DFT results

Compound & Symmetry & Case & lab value & Method & Result \\
\hline
Pb$_2$ScSbO$_6$ & Pa-3, #205 & - & - & r²SCAN with the gap of HSE06, with independent particles & Im(ñ) of the film at 193 nm 1.39; film n at 193 nm 2.76 \\
AgCdP & F-43m, #216 & - & - & r2SCAN meta-GGA & volumetric mass density 6.86 g/cc; formation energy with respect to competing phases 127 meV/atom; cohesive energy per atom 2.45 eV per atom; electronic DOS g(E$_F$) 0.02 per eV per atom \\
Sb$_2$Te$_3$(201) slab & C2/m, #12 & - & - & r²SCAN+rVV10 & surface energy 0.24 J m⁻² \\
InGeSe & R-3m, #166 & - & - & r²SCAN+rVV10 & bulk modulus K 35 GPa \\
YSc7O8 & Fm-3m & - & - & r2SCAN meta-GGA & volumetric mass density 4.87 g/cc; formation energy with respect to competing phases 133 meV/atom; cohesive energy per atom 6.52 eV per atom; electronic DOS g(E$_F$) 0.46 per eV per atom \\
LaHfN$_2$ & Fd-3m, #227 & - & - & r2SCAN meta-GGA & reflectance difference between polarizations at 633 nm 0 points; avg. imaginary dielectric constant from band-to-band transitions (800–2500 nm) 16.5; volume-normalized absorption cross-section of a small spherical particle in water, averaged over λ = 700–1350 nm 11.3 μm² per μm³; volume-normalized absorption cross-section of a small spherical particle in water, averaged over λ = 400–700 nm 28.4 μm² per μm³ \\
Re4O & P-3m1 & - & - & r2SCAN meta-GGA & net magnetization 0.00 μ_B/atom \\
MgAl$_2$S$_4$ & R-3m, #166 & - & MgAl2S4 (Pnma): band gap = 4.33 eV (single crystal, 13 K, optical absorption) & HSE06 hybrid DFT & calculated bandgap energy 2.98 eV \\
GeOsS & P2$_1$2$_1$2$_1$, #19 & - & - & r²SCAN+rVV10 & bulk modulus K 173 GPa \\
Ta$_2$W$_3$Si$_{10}$(103) slab & I4/mmm, #139 & - & - & r²SCAN+rVV10 & surface energy 2.77 J m⁻² \\
BiRhSe & Pbca, #61 & temperature: 300 & - & Boltzmann equation in r²SCAN+rVV10 & r2SCAN BTE lattice thermal conductivity at 300 K, averaged over x, y and z 11.19 W/m-K; lattice thermal conductivity along the least conductive direction at 300 K (BTE, r2SCAN) 9.18 W/m-K; max-to-min anisotropy ratio of the phonon thermal conductivity at 300 K from r²SCAN BTE calculations 1.39; r2SCAN BTE mode-averaged phonon linewidth normalized by frequency at 300 K 0.33 %; ratio of coherence conductivity κ$_c$ to total lattice thermal conductivity κ$_L$ at 300 K (BTE with the r2SCAN functional) 0.86 % \\
Sb$_2$SeS$_2$ & R-3m, #166 & - & - & r²SCAN+rVV10 & shear modulus μ 22 GPa; Young's modulus E 54 GPa \\
Hf3TiNbN5 & Cm & - & - & r²SCAN with the coupling to phonons & electronic heat capacity coefficient γ$_{el}$ (r2SCAN functional) 11.18 mJ/(mol K²) \\
NiW$_2$O$_6$ & P4$_2$/mnm, #136 & - & - & r²SCAN+U & shear modulus μ 101 GPa; Young's modulus E 263 GPa \\
SmNiB4 & I4/mmm & - & - & r2SCAN meta-GGA & volumetric mass density 6.78 g/cc; formation energy with respect to competing phases -22 meV/atom; electronic DOS g(E$_F$) 0.29 per eV per atom \\
TiO(SeO$_3$) & C2/c, #15 & - & - & r²SCAN+D4 & net magnetization 0.00 μ_B/atom \\